DFT results

- RbLiBr2 in Cmcm: r²SCAN+rVV10 volume 30.6 Å³/atom [experimental value: volume 31.56 Å³/atom (diffraction)]
- BeF$_2$O$_2$V$_2$ in No. 109: r²SCAN+U volume 9.9 Å³/atom
- Ag$_2$MgO$_4$ in No. 2: DFT (r2SCAN) volume 12.6 Å³/atom
- MgV2O5 in Cmcm: r²SCAN+rVV10 volume 12.5 Å³/atom
- AsCr$_2$O$_6$Sb in No. 146: DFT (r2SCAN) volume 14.3 Å³/atom
- HNiO$_2$ in No. 31: r²SCAN+U volume 7.4 Å³/atom
- Cr$_3$Lu$_5$O$_{12}$ in No. 14: r²SCAN+U volume 11.3 Å³/atom
- BiCl$_4$O$_4$Sc$_3$ in No. 99: r²SCAN+rVV10 volume 16.7 Å³/atom
- SrMo6Se2S6 in R-3: DFT (r2SCAN) volume 19.9 Å³/atom
- Li$_5$PS in No. 194: r²SCAN+rVV10 volume 15.0 Å³/atom
- cubic BaF2 in Fm-3m: DFT (PBE) volume 20.3 Å³/atom [experimental value: volume 19.86 Å³/atom (diffraction)]
- Na2LiAlF6 in Fm-3m: PBE0 volume 10.7 Å³/atom [experimental value: Na2LiAlF6 (P21/c): volume 10.63 Å³/atom (293 K, diffraction)]
- MoO2F2 in Fmm2: r²SCAN+D4 volume 12.9 Å³/atom
- B$_4$CeTi in No. 65: DFT (r2SCAN) volume 10.9 Å³/atom
- MgO$_3$Se in No. 148: r²SCAN+rVV10 volume 13.0 Å³/atom
- NiMn3S6 in P-31c: DFT (r2SCAN) volume 17.1 Å³/atom
- Ge$_8$SiSn in No. 82: DFT (r2SCAN) volume 23.6 Å³/atom
- MnNbO$_6$Sb in No. 65: r²SCAN+U volume 11.8 Å³/atom
- SeTe$_3$Zn$_4$ in No. 115: r²SCAN+rVV10 volume 26.6 Å³/atom
- Sc3Ni2Si2 in C2/m: DFT (PBE) volume 16.5 Å³/atom
- CrMoO$_4$ in No. 65: hybrid DFT (HSE06) volume 10.3 Å³/atom
- Mo$_3$Nb$_3$Re$_2$ in No. 155: DFT (r2SCAN) volume 16.4 Å³/atom
- RbNi2F6 in Fd-3m: r²SCAN+U volume 14.2 Å³/atom
- CoMnO2 in P21/c: hybrid DFT (HSE06) volume 13.2 Å³/atom